Computed values

Compound, Symmetry, System, Functional, Remark, Result, measured
tetragonal AgBiF4, I41/amd, +0.8% biaxial strain in the (001) plane, PET-MAD-S 1.6 (machine-learned potential), -, "E(ε) − E(0) 0.756 meV per atom; average in-plane normal stress (+ tensile, − compressive) 0.998 GPa", -
monoclinic SrPbO3 (strontium metaplumbate), C2/m, -, DFT (PBEsol), -, mean atomic volume 16.3 Å^3/atom, SrPbO3 (Pnma): volume = 14.54 Å³/atom (diffraction)
orthorhombic TaRuNiCu, Pmmm, on the lattice of TaRuPtCu, DFT (PBEsol), doubtful, average vF 3.393 10⁵ m/s, -
tetragonal Ca4Zn, I4/mmm, -, HSE06 hybrid DFT, -, D(E) averaged from about 0.2 eV below to about 0.2 eV above EF 0.859 states/eV per atom; Hill shear modulus 16.01 GPa; Young's modulus (Voigt–Reuss–Hill average) 38.08 GPa; elastic stiffness c11 48.72 GPa; elastic stiffness c12 0.67 GPa; elastic stiffness c13 13.40 GPa, -
Zn3IrSn8, Pm-3m, -, vdW-DF3-opt1, -, mean atomic volume 23.6 Å^3/atom, -
tetragonal BaLa3, P4/mmm, -, r2SCAN meta-GGA, -, ρ0λ within the basal plane 14.08 10⁻¹⁶ Ω m²; out-of-plane (c-axis) ρλ product 19.72 10⁻¹⁶ Ω m², -
bromellite (beryllium monoxide), -, -, HSE06 hybrid DFT, -, calculated VBM–CBM gap 9.64 eV, "band gap = 10.5 eV (300 K, average over anisotropy)"
cubic Pd3In, Pm-3m, -, HSE06 hybrid DFT, "doubtful: the k-mesh, or the interpolation on it, may be too coarse", D(E) averaged from about 0.2 eV below to about 0.2 eV above EF 0.487 states/eV per atom, -
monoclinic La2Se3 (dilanthanum triselenide), C2/c, -, r2SCAN meta-GGA, -, calculated smallest direct gap 2.145 eV, La2Se3 (I-43d): band gap = 2.3 eV
rhombohedral Hg4Be3Se2Te5, R3m, -, r2SCAN meta-GGA, -, theoretical density 6.855 g cm⁻³; average nearest-neighbor distance 2.524 Å; a-axis lattice constant 4.266 Å; unit-cell edge length c 74.94 Å; average distance from the Be site to its 4 nearest neighbors 2.505 Å, -
rhombohedral CdZn3Se3Te, R3m, -, vdW-DF2, -, min. optical phonon freq. at Γ (imag. as negative) 45.07 cm-1, -
tetragonal CaAuZn2Pb, I4mm, -, HSE12s, -, calculated VBM–CBM gap 0.00 eV, -